First-principles data

Compound, Symmetry, Case, measured, Functional, Remark, Result
Ti4Bi2Sb5As, "Amm2, no. 38", -, -, r2SCAN+D3(BJ)-ATM, -, average DOS within approximately ±0.4 eV of the Fermi level 0.382 states/eV per atom
RbBaHgAs, "F-43m, no. 216", -, -, r2SCAN meta-GGA, -, conduction-band effective mass 0.20 m0
Cd4Zn3S6Se, "R3m, no. 160", under 3 GPa pressure, -, DFT (PBEsol), without LO-TO splitting, highest phonon wavenumber at q = 0 (without LO–TO splitting) 350 cm^-1
CaSnN2, I-42d, -, -, r2SCAN meta-GGA, -, conduction-band effective mass 0.27 m0
MgZnGe2As4, "I-4, no. 82", -, -, PET-OMAD-S (machine-learned potential), -, K_0 59 GPa
HfCu, "Pmma, no. 51", -, -, HSE03+SOC, -, average DOS within approximately ±0.2 eV of the Fermi level 1.135 states/eV per atom; Fermi-surface average of v_F 2.272 10⁵ m/s
L10 VPt, -, +4.5% equibiaxial strain in (100), unstrained VPt (P4/mmm): volume = 14.08 Å³/atom (diffraction), r2SCAN meta-GGA, -, average volume per atom 15 A^3/atom
B4N2PAs, "R3m, no. 160", under uniaxial strain of +2.4% in the [11-20] direction, -, DFT (PBEsol), without LO-TO splitting, highest phonon wavenumber at q = 0 (without LO–TO splitting) 1070 cm^-1
KLi2As, "R3m, no. 160", -, -, HSE06 hybrid DFT, doubtful, directional harmonic mean hole mass ⟨1/m_h*⟩⁻¹ 0.495 m0
NbCd3, "Pm-3m, no. 221", -, -, optPBE-vdW, -, lowest q = 0 optical phonon frequency ν_opt (minus sign if imaginary) 97.81 cm^-1
Li4Se3S, "P3m1, no. 156", -, -, MACE-MPA-0 (machine-learned potential), -, average volume per atom 19 A^3/atom
RbPtO6Cl, P312, "+1% uniaxial strain along [0001], other dimensions held", -, r2SCAN meta-GGA, -, lowest q = 0 optical phonon frequency ν_opt (minus sign if imaginary) 63.39 cm^-1; average high-frequency dielectric constant 4.216; orientationally averaged refractive index in the long-wavelength limit 2.053; birefringence n_∥ − n_⊥ relative to the optic axis -0.673
Y2PdGa, "P4/mmm, no. 123", -, -, AM05, -, average DOS within approximately ±0.2 eV of the Fermi level 0.571 states/eV per atom; Fermi-surface average of v_F 4.139 10⁵ m/s
In3PAsSb, "Imm2, no. 44", -, -, r2SCAN50, -, calculated bandgap 2.5 eV
In6PAs3Sb2, P3m1, -, -, DFT-LDA, -, calculated bandgap 0.0 eV
RbMgRhH6, "F-43m, no. 216", -, -, r2SCAN meta-GGA, doubtful, directional harmonic mean hole mass ⟨1/m_h*⟩⁻¹ 4.293 m0
Zn2NiSi, "P6_3/mmc, no. 194", -, -, MACE-MPA-0 (machine-learned potential), -, lowest q = 0 optical phonon frequency ν_opt (minus sign if imaginary) 83.42 cm^-1
Cs2TeN2, "R-3m, no. 166", -, -, AM05, -, K_0 12 GPa
TiTaGaC, "P-3m1, no. 164", -1.5% equibiaxial strain in (0001), -, r2SCAN meta-GGA, -, average volume per atom 14 A^3/atom
MoAl5, "R-3c, no. 167", -, -, HSE06 hybrid DFT, -, average DOS within approximately ±0.4 eV of the Fermi level 0.228 states/eV per atom
Lu2Sc4Bi3Te3, "C2/m, no. 12", -, -, HSE06 hybrid DFT, -, average volume per atom 27 A^3/atom
TiTaCu, "P4/nmm, no. 129", under 9 GPa pressure, -, vdW-DF-cx, -, average volume per atom 15 A^3/atom
fergusonite LuNbO4, C2/c, -, -, RS-DDH, -, calculated bandgap 5.8 eV
CaBi2O6, "P-31m, no. 162", -, -, r2SCAN meta-GGA, -, directional harmonic mean hole mass ⟨1/m_h*⟩⁻¹ 3.610 m0